[DFT-PBEsol] Zn3Hg2S4Te [Imm2], -0.8% biaxial strain in the (001) plane: average volume per atom = 23.0 Å3/atom
[DFT (LDA)] C52H32N6 [P-1], at 1 GPa (remark: doubtful: the cell isn't fully relaxed): average volume per atom = 9.0 Å3/atom [measured: C52H32N6 (P-1) at ambient pressure: volume 10.63 Å³/atom (295 K, diffraction)]